We ran DFT-LDA on Cu2I2Se (space group #47) (remark: without LO-TO splitting) and found that its highest Γ-point phonon frequency is 243 cm⁻¹. We ran r2SCAN meta-GGA on a sheet of WSSe (+1% biaxial strain in its plane) (remark: without LO-TO splitting) and found that its highest Γ-point phonon frequency is 415 cm⁻¹. We ran HSE06@PBE on vacancy-ordered double perovskite Cl6Cs2Hf and found that its calculated minimum direct band gap is 5.828 eV. Experiment gives it an optical gap of 5.6 eV (powder, photoluminescence excitation maximum of the intrinsic 375 nm emission). When Ga5InP6 (space group #156) is calculated with DFT (PBEsol), the calculated bandgap energy is 1.1 eV.